Calculated properties

Task: estimate the DFT (PBEsol) result for beta-magnesium pyrovanadate (-1% (010) biaxial strain).
Answer: volume 12 Å³/atom
Measurements on unstrained Mg2V2O7 (P-1) find a volume of 12.13 Å³/atom (diffraction).

Task: estimate the DFT (PBEsol) result for Lu2Ni2Al intermetallic (space group Immm, orthorhombic).
Answer: volume 17 Å³/atom